First-principles data

| Crystal | Space group | System | Method | Remark | Result | expt. |
|---|---|---|---|---|---|---|
| FrZnAs | P-6m2 | (11-20) surface, 10.6 Å film | DFT-HSE06 | - | conduction band minimum below the vacuum level 2.14 eV | - |
| AgZnCdAlS<sub>4</sub> | I-4 | - | DFT (LDA) | - | longitudinal sound speed in the polycrystalline material 4.985 km/s; transverse wave speed c<sub>T</sub> in a polycrystalline solid 2.281 km/s; Debye temperature Θ<sub>D</sub> from the average sound velocity 278.1 K | - |
| Y<sub>2</sub>Sc<sub>5</sub>GaN<sub>8</sub> | C222 | neutral interstitial N, relative to the pure elements, supercell of 32 atoms | DFT (LDA) | doubtful: it includes the strain energy of another functional's geometry | ΔE<sub>f</sub> 0.22 eV | - |
| V4N2PAs | P-6m2 | (11-20) surface, 7.5 Å film | optB88-vdW | - | work function φ 4.84 eV | - |
| CsVP<sub>2</sub>S<sub>7</sub> | C2 | - | DFT-HSE06 | - | maximum spin magnetic moment on a single atom 1.887 μB | - |
| VOF(100) | P4<sub>1</sub>2<sub>1</sub>2 | 9.2 Å thick film | PBEsol+DMFT | - | maximum dynamically screened moment of a d shell in the paramagnetic state 2.000 μB; largest instantaneous d-electron local moment 2.176 μB | - |
| BeSnSb<sub>2</sub> | - | film with its surfaces parallel to the (110) planes, approximately 11 Å thick, indexed in the ordered unit cell, with Bi on the outermost Sb sites | DFT-PBEsol | - | mean nearest-neighbour distance 2.531 Å; separation of the outermost nuclei along the surface normal 9.485 Å; substituent–host nearest-neighbor distance in the film 2.478 Å | - |
| Au | Im-3m | As substituting for Au, 1 in 32 | DFT-r2SCAN | doubtful: it includes the strain energy of another functional's geometry | ΔE<sub>sub</sub> 0.96 eV | - |
| FrTl<sub>2</sub>Cl<sub>3</sub>(100) | I4/mmm | 4.7 Å thick film | DFT-HSE06 | - | mean nearest-neighbour distance 3.083 Å; film thickness (nucleus to nucleus) 3.293 Å; smallest interatomic separation 2.997 Å | - |
| Ti<sub>5</sub>Co<sub>2</sub> | P-1 | Sc dopant on a Ti site (12-fold site), 1 out of 20 | DFT-r2SCAN | - | ΔE<sub>sub</sub> 0.70 eV | - |
| TaTiWMo<sub>5</sub> | P4<sub>2</sub>/mmc | - | DFT-PBEsol | - | formation energy -0.13 eV atom⁻¹ | - |
| La<sub>2</sub>AuZnSi<sub>2</sub> | P-6m2 | neutral La vacancy, relative to the pure elements, supercell of 24 atoms | WC | doubtful: it includes the strain energy of another functional's geometry | ΔE<sub>f</sub> 4.27 eV | - |
| Ba7F12Cl2 | P-6 | - | DFT-HSE06 | - | unit-cell parameter a 10.67 Å; unit-cell edge length c 4.184 Å | a = 10.635, c = 4.175 Å (single crystal, 294 K, single-crystal X-ray diffraction) |
| Mg<sub>2</sub>Zn<sub>3</sub>CdSe<sub>4</sub>Te<sub>2</sub> | Cm | - | MACE-MPA-0 (machine-learned potential) | - | bulk modulus B<sub>0</sub> 44 GPa | - |
| KNaCdSnS4 | I-4 | (100) surface, 17.4 Å film | SCAN+rVV10 | doubtful: it includes the strain energy of another functional's geometry | surface energy per unit area 0.43 J/m2 | - |
| In<sub>3</sub>Ga<sub>3</sub>PAs<sub>5</sub> | R3 | - | DFT-r2SCAN | - | V/N 25.1 Å³ per atom | - |